In experiments on Rh3Ta (Pm-3m), the volume is 14.38 Å³/atom (diffraction). GGA-PBEsol predicts that L12 Rh₃Ta in No. 221 has a volume of 14 Å³ per atom.

r²SCAN predicts that tetragonal Pd₂Si(100) surface in No. 129 (slab thickness = 9.3 Å) has a surface energy of 1.4 J/m².

SevenNet-0 (machine-learned potential) predicts that the Si_P defect (site 2 of 3) in monoclinic In₆P₃AsSb₂ in No. 6 (sublattice concentration 1/6) has a substitution energy of 0.9 eV.

HSE gives monoclinic Al₄GaNAs₄ in No. 8 a formation energy of -0.6 eV per atom.

r2SCAN+rVV10 gives the Zr_Ni (q = 0) defect in trigonal Zn₃Ni₂PtZr₃ in No. 157 (periodic cell with 27 atoms) a density of states within about 0.4 eV of the Fermi level of 0.641 states/eV per atom.

r²SCAN gives orthorhombic NiAl₇Cu₄O₁₆ in No. 20 (intermediate defect pair) (remark: doubtful: the cells may differ in a second way, such as a distortion that only some of them made, so their differences needn't come from the stated change) an interaction energy of the pair (negative for attraction) of 0.389 eV.

SevenNet-0 (machine-learned potential) predicts that the Va_Si (q = 0) defect (site 8 of 8) in monoclinic ordered Hf₀.₂₅Zr₀.₂₅Ti₀.₅Si₂ in No. 6 (24-atom supercell, referenced to the pure elements) has a formation energy of 1.3 eV.

HSE12s gives rhombohedral Ag₆Pd₇ in No. 166 (remark: doubtful) a density of states within about 0.4 eV of the Fermi level of 0.358 states/eV per atom.

PBEsol+DMFT gives a neutral Hf vacancy (site 2 of 2) in Hf2NbCr2C5 in R3m (40-atom cell) a largest lasting moment of a d shell in the paramagnet of 1.367 μB and a largest instantaneous moment of a d shell of 2.276 μB.

MS-PBEl gives tetragonal Ga₃Ni₂Co in No. 123 a density of states within about 0.4 eV of the Fermi level of 0.494 states/eV per atom.

HISS+SOC predicts that monoclinic Ag₃RbTe₂(110) surface in No. 12 (slab thickness = 13.0 Å) has an ionization potential of 4.5 eV.

GGA-PBEsol predicts that tetragonal CoIrSrSi₂ in No. 119 has a calculated band gap of 0.0 eV.

r2SCAN+rVV10 predicts that the Va_O (q = 0) defect (site 3 of 4) in monoclinic ordered Cd₀.₂₅Zn₀.₇₅O in No. 4 (32-atom supercell, referenced to the pure elements) has a formation energy of 3.1 eV.

r²SCAN predicts that a neutral Si vacancy (site 6 of 6) in GeSi3C3Sn in P1 (32-atom cell) has a density of states within about 0.4 eV of the Fermi level of 0.174 states/eV per atom.

GGA-PBEsol predicts that Ni substituting for Al in chalcopyrite CuAlSe2 in I-42d (1 in 10) (remark: doubtful: the moment doesn't fit the electron count, so bands are partly filled on this k-mesh) has a net spin moment of the cell of 2.337 μB and a largest spin moment on one atom of 1.011 μB.

r2SCAN+SOC predicts that monoclinic Nb₂Hf₂C₃(001) surface in No. 12 (slab thickness = 10.7 Å) has a work function of 3.6 eV.

HSE gives the C_N defect in hexagonal HfScN₂ in No. 194 (sublattice concentration 1/16) a density of states within about 0.4 eV of the Fermi level of 0.210 states/eV per atom.

HSE gives tetragonal ordered Hf₀.₄Zr₀.₆N(110) surface in No. 139 (slab thickness = 9.1 Å) a calculated band gap of 0.0 eV.

GGA-PBEsol predicts that the (101) surface of CrAl4 in I4/m (12.1 Å film) has a density of states within about 0.2 eV of the Fermi level of 0.550 states/eV per atom, a spin polarisation near the Fermi level of -8.99 % and a largest spin moment on one atom of 2.019 μB.

mBEEF predicts that the Se_N defect (next to 3 Be and 1 P) in orthorhombic Be₂PN₃ in No. 36 (sublattice concentration 1/18) has a net spin moment of the cell of 1 μB and a largest spin moment on one atom of 0.218 μB.

HSE predicts that a neutral In-on-Ru antisite in LaRuIn5 in P4/mmm (28-atom cell, from the pure elements) (remark: doubtful: it includes the strain energy of another functional's geometry) has a formation energy of 1.1 eV.

Measurements on In2Ge2O7 (C2/m) find a band gap of 4.43 eV. GW (G₀W₀@HSE06) predicts that thortveitite-type In2Ge2O7 in C2/m has a calculated widest gap near the Fermi level of 4.572 eV and a calculated gap between filled and empty levels of 4.572 eV.

HSE predicts that orthorhombic Sn₄Rh(110) surface in No. 68 (slab thickness = 11.1 Å) has a calculated band gap of 0.0 eV.

SCAN+rVV10 gives the Va_O (q = 0) defect in tetragonal NpOSe in No. 129 (periodic cell with 24 atoms) a density of states within about 0.4 eV of the Fermi level of 1.887 states/eV per atom, a spin polarisation near the Fermi level of 99.94 %, a net spin moment of the cell of 26 μB and a largest spin moment on one atom of 3.529 μB.

PET-OMat-S+D3(BJ) (machine-learned potential) predicts that monoclinic Rb₂Se₅ in No. 12 has a formation energy of -0.6 eV per atom.

MEAM (force field) predicts that monoclinic Ni₂Fe₃Mn₂ in No. 12 (remark: not the ground state) has a volume of 12 Å³ per atom.

N12 gives orthorhombic Sc₃Se₂S(100) surface in No. 71 (slab thickness = 9.4 Å) a work function of 2.8 eV.

revTPSS gives cubic InAuCd in No. 216 a density of states within about 0.4 eV of the Fermi level of 0.342 states/eV per atom.

MGGAC predicts that monoclinic Cd₆SSe₂Te₃ in No. 8 has a calculated widest gap near the Fermi level of 1.513 eV and a calculated gap between filled and empty levels of 1.513 eV.

r2SCAN+rVV10 gives double perovskite FeCa₂SbO₆ (remark: not the ground state) a largest spin moment on one atom of 4.070 μB.

HSE gives orthorhombic Zn₂HgS₂Te(100) surface in No. 44 (slab thickness = 6.0 Å) a calculated band gap of 2.5 eV.

GGA-PBEsol gives the Tiᵢ (q = 0) defect in hexagonal InTi₃N₂ in No. 194 (periodic cell with 48 atoms) a density of states within about 0.4 eV of the Fermi level of 0.531 states/eV per atom.